Computed values

We ran PET-MAD-S 1.6 (machine-learned potential) on a (010)-oriented surface of orthorhombic W3Mo in Immm (film thickness 4.5 Å) and found that its specific surface energy is 3.33 J/m^2.
When monoclinic BaPbS2 in P21/c is calculated with PBE, the cell volume per atom is 31.5 A^3/atom.
We ran HSE06 on a neutral S-site vacancy (V_{S}) (site 1 of 2) in 4H-zinc sulfide in P63mc (32 atoms per supercell) and found that its theoretical widest DOS gap near the Fermi level EF is 2.505 eV and its theoretical E_LUMO − E_HOMO is 2.505 eV. In experiments on undoped ZnS (4H, P63mc), the band gap is 3.85 eV.
We ran PBEsol on a (100)-oriented surface of monoclinic Co6Pd in C2/m (film thickness 7.8 Å) and found that its nearest-neighbor distance averaged over all atoms is 2.355 Å, its film thickness measured between the outermost atomic centers is 7.169 Å and its smallest interatomic separation is 2.265 Å.
We ran PBE+D3(BJ) on a (010)-oriented surface of orthorhombic Sr3P4 in Fdd2 (film thickness 12.9 Å) (remark: doubtful: it includes the strain energy of another functional's geometry) and found that its specific surface energy is 0.75 J/m^2.
We ran PBEsol on C-site Cl (Cl_{C}) (next to 6 Mo) in hexagonal WMo3C4 in P63/mmc (1/16 substitution) and found that its near-Fermi-level density of states (DOS, window half-width ≈ 0.4 eV) is 0.301 states/eV per atom.
When a (110)-oriented surface of monoclinic Pb5S4Te in C2/m (film thickness 8.2 Å) is calculated with r2SCAN+rVV10, the VBM depth below vacuum is 4.83 eV.
When hexagonal lithium iodate is calculated with PBE, the cell volume per atom is 13.9 A^3/atom. Measurements on it find a volume of 13.44 Å³/atom (diffraction).
When Mn-site Pt (Pt_{Mn}) (8-fold site) in tetragonal Fe2CoMn2 in I4mm (1/10 substitution) is calculated with PBEsol, the near-Fermi-level density of states (DOS, window half-width ≈ 0.4 eV) is 1.206 states/eV per atom, the spin polarization near the Fermi level is 26.85 %, the total magnetic moment per cell is 43.49 μB and the maximum local spin moment is 2.410 μB.
We ran r2SCAN on the (010) surface of MgZn3O4 in Cm (4.9 Å film) and found that its CBM depth below vacuum is 3.59 eV.
When Si5C4Ge in Imm2 is calculated with MACE-MPA-0 (machine-learned potential), the formation enthalpy is -0.01 eV per atom.
We ran rSCAN on a (010)-oriented surface of orthorhombic Ga2Al3 in Immm (film thickness 10.3 Å) and found that its near-Fermi-level density of states (DOS, window half-width ≈ 0.2 eV) is 0.429 states/eV per atom.
When Ru2NiCu in R-3m is calculated with PBE (remark: without LO-TO splitting), the highest-frequency Γ mode without LO–TO splitting is 245 cm^-1.
We ran vdW-DF-cx on a two-dimensional crystal of 3R-tungsten disulfide (number of layers: 3) (remark: doubtful) and found that its CBM depth below vacuum is 4.08 eV.
When Sn-site Sb (Sb_{Sn}) (site 2 of 3) in trigonal SnGe in P3m1 (1/12 substitution) is calculated with optB88-vdW, the near-Fermi-level density of states (DOS, window half-width ≈ 0.4 eV) is 0.171 states/eV per atom.
When Pb2Al3GaO8 in P1 is calculated with SevenNet-l3i5 (machine-learned potential), the Voigt–Reuss–Hill shear modulus is 34.05 GPa, the Young's modulus E in the Hill approximation is 86.43 GPa, the maximum phonon frequency at Γ (simulation cell) is 853.2 cm^-1, the excess enthalpy over a mechanical mixture of Ama2 PbGa2O4 and Ama2 PbAl2O4 is 3.687 meV per atom, the Voigt-Reuss-Hill Poisson ratio ν_VRH is 0.269 and the isotropic aggregate VP is 4.434 km s⁻¹.